Sr7Nb6O21 (R-3): theory against experiment

Volume: calculated: GGA-PBEsol 13.09 Å³/atom; r²SCAN+rVV10 13.16 Å³/atom; r²SCAN 13.29 Å³/atom | measured: 13.20 Å³/atom (diffraction)